DFT results

calcium peroxide (I4/mmm); DFT-PBEsol; average volume per atom 11.9 A^3/atom
cesium hexafluorogermanate (Fm-3m); r2SCAN+D3(BJ); average volume per atom 19.7 A^3/atom; vs experimental value: volume = 20.18 Å³/atom (diffraction)
Ni8La3B6 (Fmmm); DFT-PBE; average volume per atom 12.3 A^3/atom
CrW2HfN2 (P4mm); DFT (LDA); average volume per atom 11.5 A^3/atom
Cu3AsS4 (Pmn21), +0.5% biaxial strain in the (001) plane; PET-OMat-S (machine-learned potential); average volume per atom 18.7 A^3/atom; vs experimental value: unstrained Cu3AsS4 (Pmn21): volume = 18.46 Å³/atom (diffraction)
MoWS2Se2 (P3m1), under uniaxial strain of +2% in the [11-20] direction; PBE+D3(BJ); average volume per atom 18.8 A^3/atom
Sc2InAlO6 (R3), R3 order with 54% unlike pairs; DFT (LDA); average volume per atom 10.8 A^3/atom
Ni2ZnO4 (Imma), under uniaxial strain of -0.75% in the [100] direction; MACE-MPA-0 (machine-learned potential); average volume per atom 10.3 A^3/atom